* U4Si2C3 (P4/mmm): PBE V/N 16.2 Å^3/atom
* WOsSi (Cmcm): r2SCAN ΔE_f 0.00 eV/atom
* NaAl3Ge2O9 (P-3): r2SCAN density 4.57 g/cc, energy relative to competing phases 64 meV/atom, cohesive energy E_c 5.55 eV/atom
* Lu2CoGaO6 (P21/c): r2SCAN+U V/N 10.3 Å^3/atom
* AgAuF4 (silver tetrafluoroaurate) (Immm): r2SCAN ΔE_f -1.22 eV/atom
* Pa2VO6 (P42/mnm): r2SCAN+rVV10 (remark: the magnetic order is undecided) maximum on-site magnetic moment 2.11 Bohr magnetons, magnetic polarization J 0.00 T, magnetic energy difference ΔE = E_other − E_FM (lowest-energy other order) 0.0 meV per magnetic atom
* AgCa2Ta3O10 (P4/mmm): PBE density 6.43 g/cc, energy relative to competing phases 142 meV/atom, cohesive energy E_c 6.48 eV/atom
* PaOF3 (Cmmm): r2SCAN+rVV10 V/N 19.1 Å^3/atom
* N2S3O5 (Cm): rev-vdW-DF2 V/N 16.8 Å^3/atom
* BaMg(SO4)2 (P-3): r2SCAN ΔE_f -2.29 eV/atom
* GdPd7 (Fm-3m): r2SCAN V/N 16.1 Å^3/atom
* ScPa3S4 (Pm-3m): r2SCAN density 8.86 g/cc, energy relative to competing phases 29 meV/atom, cohesive energy E_c 6.17 eV/atom, total DOS at the Fermi energy 1.15 per eV per atom
* ZrSi2 (zirconium disilicide) (Cmcm): PBE shear modulus 95.2 GPa, tensile modulus 228 GPa [expt.: Young's modulus 234.8 GPa (ceramic, 293 K, hot pressed, grain size 20-30 um)]
* Li2In (Cmcm): r2SCAN net magnetic moment μ 0.00 μ_B/atom
* Mg3V2O8 (magnesium orthovanadate) (R-3m): r2SCAN ΔE_f -2.82 eV/atom
* ScGaTe3 (P3m1): HSE06 calculated VBM–CBM gap 0.76 eV
* RbNaTe3 (Cmc21): r2SCAN+rVV10 V/N 35.5 Å^3/atom
* BeGa2S4 (I-4): r2SCAN density 3.42 g/cc, energy relative to competing phases 6 meV/atom, cohesive energy E_c 3.98 eV/atom
* K4ZnBi2 (C2221): r2SCAN+rVV10 V/N 39.8 Å^3/atom [expt.: volume 40.82 Å³/atom (293 K, diffraction)]
* NbMnAs (Pnma): PBE shear modulus 82 GPa, tensile modulus 211 GPa
* Li2BeF4 (Fd-3m): r2SCAN net magnetic moment μ 0.00 μ_B/atom
* Cr2O4F (C2/c): PBE net magnetic moment μ 0.00 μ_B/atom
* hexagonal lanthanum oxysulfide: r2SCAN density 5.72 g/cc, energy relative to competing phases -121 meV/atom, cohesive energy E_c 6.76 eV/atom [expt.: density 5.77 g/cm³]
* Ba3TiTc2O9 (P4/mmm), double counting: following, kelvin: 600: PBEsol+DMFT at 600 K, paramagnetic calculated paramagnetic-phase band gap from dynamical mean-field theory 0.9 eV, max. long-lived local moment m_z (DMFT, PM phase) 2.5 Bohr magnetons, maximum instantaneous local moment along a single axis (DMFT) 2.75 Bohr magnetons